First-principles data

ZrAuCu3Ni (R3m, no. 160) by EAM (force field) -> mean atomic volume 13.7 Å³ per atom
ordered Ta0.5Nb0.5W0.5Mo0.5 (Cmm2, no. 35), Ta-site Mn (Mn_Ta), 1 in 9 by r2SCAN -> lattice parameter a 3.211 Å, b 4.558 Å, cell length c 9.042 Å, doped-site bond distance d_avg, averaged over the 8 nearest neighbours 2.719 Å, volumetric strain based on volume per atom -1.053 %
ordered Hg0.5Zn0.5S (Pm, no. 6), neutral S antisite on the Hg site (S_Hg) (site 1 of 3), 24-atom cell by r2SCAN -> average outward displacement of the defect's nearest neighbors 0.080 Å, largest displacement of a host atom 1.106 Å
SrZn3Ga2 (P6/mmm, no. 191), neutral interstitial O atom (O_i), 36-atom cell by LDA -> DOS within ~0.4 eV of EF 0.322 states/eV per atom
Ga4AlAs4Sb (R3m), (11-20) surface, 6.1 Å film by optPBE-vdW -> E_vac − E_VBM 5.17 eV
Sc3C (R-3m, no. 166) by HISS -> DOS within ~0.4 eV of EF 0.741 states/eV per atom
HfTi2SiO8 (Cmm2, no. 35) by r2SCAN -> lattice parameter a 6.412 Å, b 6.465 Å, cell length c 5.933 Å
K2MgH3F (Immm, no. 71) by PET-MAD-S 1.6 (machine-learned potential) -> incompressibility 28 GPa
Ta3WC3 (R3m), (11-20) surface, 7.7 Å film by r2SCAN+SOC -> work function φ 4.06 eV
UPS (P4/nmm, no. 129), S-site N (N_S), 1 in 8 by MS-B86bl -> DOS within ~0.4 eV of EF 1.425 states/eV per atom, spin polarization ratio near the Fermi energy 69.14 %, total spin magnetic moment of the cell 16.13 Bohr magnetons, largest atomic spin magnetic moment 2.012 Bohr magnetons
Pd2Ga (P-1, no. 2) by r2SCAN -> mean atomic volume 14.7 Å³ per atom [measured: Pd2Ga (Pnma): volume 14.54 Å³/atom (diffraction)]
ZrSe (Cmcm) by HSE06 -> incompressibility 130 GPa